DFT (LDA) predicts that ruthenium monoboride (RuB) (P-6m2) (under 3 GPa) has a density of states within about 0.2 eV of the Fermi level of 0.261 states/eV per atom and a mean Fermi velocity of 6.903 10⁵ m/s.

DFT (LDA) gives SnPtSSe3 (Cm) a volume of 22 Å³/atom.

vdW-DF gives Ti2Rh3 (Immm) a calculated band gap of 0.0 eV.

DFT-PBEsol gives CHN5Te3 (Cc) a density of states within about 0.4 eV of the Fermi level of 0.220 states/eV per atom.

DFT-PBEsol predicts that FePt2Ni (P4/mmm) has an orbital moment of the most magnetic element of 0.065 μB.

rVV10 gives TiNb3S4Se4 (P3m1) a spin polarisation near the Fermi level of -8.88 %, a shear modulus (Hill average) of 19.38 GPa, a Young's modulus (Hill average) of 50.79 GPa, an elastic constant C11 of 139.5 GPa, an elastic constant C12 of 46.04 GPa and an elastic constant C13 of 12.96 GPa.

HISS predicts that a 2D sheet of WMoS3Se (-1% in-plane uniaxial strain perpendicular to the shortest lattice vector) (remark: doubtful) has an electron affinity of 4.2 eV.

DFT-r2SCAN predicts that Cu4AlGa (Pmc21) (same cell size and shape as Au4AlGa) has a density of states within about 0.4 eV of the Fermi level of 0.301 states/eV per atom.

DFT-r2SCAN gives Ba3Ga3Si2SbO14 (P321) a volume of 14 Å³/atom.

optPBE-vdW gives BaRhTeO6 (P312) an energy of formation of -1.6 eV/atom.

DFT-PBEsol gives vanadium monoselenide (VSe) (P63/mmc) (under biaxial strain of +1.2% in the (10-10) plane) (remark: not the ground state) a calculated band gap of 0.0 eV.

PET-OMat-S (machine-learned potential) predicts that HgCdSeTe (R3m) has a volume of 34 Å³/atom.

SevenNet-l3i5 (machine-learned potential) gives Ti2Ta2CoAl7 (Imm2) an energy of formation of -0.4 eV/atom.

DFT-r2SCAN gives MnIrCoPb (F-43m) (same cell size and shape as MnIrCoGe) a density of states within about 0.2 eV of the Fermi level of 0.235 states/eV per atom, a mean Fermi velocity of 7.469 10⁵ m/s, a spin polarisation near the Fermi level of 69.67 %, a shear modulus (Hill average) of 90.97 GPa, a Young's modulus (Hill average) of 252.2 GPa and an elastic constant C11 of 424.8 GPa.

DFT-PBEsol gives ZrTiCoSi2 (I-4m2) an energy of formation of -0.7 eV/atom.

DFT-HSE06 gives Nb3SnS5Se3 (P3m1) a density of states within about 0.4 eV of the Fermi level of 0.385 states/eV per atom.

DFT-HSE06 gives Mn2IrRh2PtAl2 (P-4m2) (ordered P-4m2 structure with 100% unlike-atom pairs) a density of states within about 0.4 eV of the Fermi level of 0.144 states/eV per atom, a spin polarisation near the Fermi level of 23.26 % and a largest spin moment on one atom of 4.184 μB.

BEEF-vdW gives Al6Te7Se (Pm) (remark: doubtful: the average over energy may be far from the value at the Fermi level itself, and can even change the other way) a density of states within about 0.4 eV of the Fermi level of 0.192 states/eV per atom.

DFT-PBEsol predicts that La2FeAlO6 (P4/mmm) (remark: doubtful) has an elastic constant C44 of 120.8 GPa, a Poisson's ratio (Hill average) of 0.260, a longitudinal speed of sound in a polycrystal of 7.219 km/s, a transverse speed of sound in a polycrystal of 4.114 km/s and an elastic Debye temperature of 617.5 K.

SG4 gives Sn3S5Te (P31m) (remark: doubtful: it includes the strain energy of another functional's geometry) an energy of formation of -0.4 eV/atom.

HSE06+D3 predicts that HfTeHI (R3m) (+4.5% shear strain between [1-100] and [0001]) has a mean electron mass of 0.48 m_e.

Experimentally, Sc2O3 (Ia-3) has a refractive index of 1.91. HSE06+BSE gives Gd2S3-type scandium oxide a refractive index at 589 nm with excitons of 2.263.

Experimentally, FeS (P-62c) has an ordered moment of 3.21 μB (for Fe). MS1 predicts that iron(II) sulfide (FeS) (P-6m2) (remark: not the ground state) has a density of states within about 0.2 eV of the Fermi level of 0.475 states/eV per atom, a mean Fermi velocity of 2.721 10⁵ m/s, a spin polarisation near the Fermi level of -27.92 % and a largest spin moment on one atom of 3.487 μB.

vdW-DF3-opt1 predicts that Nb4IrRhAl6 (P-3m1) has a density of states within about 0.4 eV of the Fermi level of 0.560 states/eV per atom.